DFT results

PbCl2-type ThS2 in Pnma by DFT-r2SCAN => conduction-band effective mass 0.76 mₑ
rock-salt NiO by DFT-r2SCAN => theoretical minimum direct band gap 2.59 eV [experiment: NiO (R-3m): band gap 4.0 eV (powder, O K-edge x-ray emission and absorption)]
tetragonal Sc2CO in P4/mmm by DFT-r2SCAN => volume 11.8 Å3/atom
triclinic Ga4P4Se3S13 in P1 by r²SCAN+rVV10 => highest hole effective mass in any crystal direction 1.70 mₑ, splitting between the top two valence bands at the VBM 0.54 eV, minimum energy separation to the next conduction band for states near the CBM 0.03 eV, minimum energy spacing between the highest and second-highest valence bands near the band edge 0.37 eV, splitting between the spin-up and spin-down conduction band minima 0.00 eV, abs(Ev↑ − Ev↓) 0.00 eV
monoclinic SnGeI4 in P2/c by a calculation of effective masses (r²SCAN on HSE06+D3's structure, without spin-orbit coupling) => abs(Ev↑ − Ev↓) 0.00 eV
hexagonal lead tantalum sulfide PbTaS2 in P-6m2 by optB86b-vdW => magnetic moment 0.00 μB/atom
tetragonal InPbBSe4 in I-4 by DFT-HSE06 => theoretical minimum direct band gap 2.30 eV
rhombohedral strontium silver aluminum oxide Sr7Ag2Al12O24 in R3m by DFT-r2SCAN => ΔEf -3.04 eV/atom
Mg3Ti5C2O4 in R3m by DFT-r2SCAN => theoretical energy gap 0.00 eV
Ni3Be2Si4 in P-3m1 by DFT-r2SCAN => crystal density 4.66 g/cc, formation energy with respect to competing phases 61 meV atom⁻¹, crystal binding energy relative to isolated atoms 4.80 eV/atom, DOS at EF 0.34 per eV per atom
rhombohedral Sc2LiH3O2 in R3m by DFT-r2SCAN => magnetic moment 0.00 μB/atom
rhombohedral MnCaAsH in R-3m by DFT-r2SCAN => magnetic moment 0.00 μB/atom
tetragonal lanthanum nickel germanide LaNiGe3 in I4mm by DFT-r2SCAN => r2SCAN resistivity of a square wire of width 8 nm at 300 K 24.4 uOhm cm
cubic actinium rhenium nitride AcReN3 in Pm-3m by PBEsol with the coupling to phonons => Sommerfeld coefficient 3.99 mJ/(mol K²)
rock-salt TiN in Fm-3m by r²SCAN, harmonic => r2SCAN wavenumber of the lowest Γ-point optical phonon (negative when imaginary) 522 cm-1, max. phonon frequency at q = 0 (r2SCAN, without NAC) 522 cm-1, lowest cell-doubling phonon frequency (r2SCAN, negative if imaginary) 187 cm-1, frequency of the most unstable phonon mode from r2SCAN (negative, or 0 if all modes are stable) 0 cm-1, maximum phonon energy ħω_max (r²SCAN) 601 cm-1, average phonon frequency (r2SCAN) 393 cm-1
orthorhombic cesium sodium aluminum phosphide Cs2NaAlP2 in Ibam by rev-vdW-DF2 => crystal density 3.66 g/cc, formation energy with respect to competing phases -78 meV atom⁻¹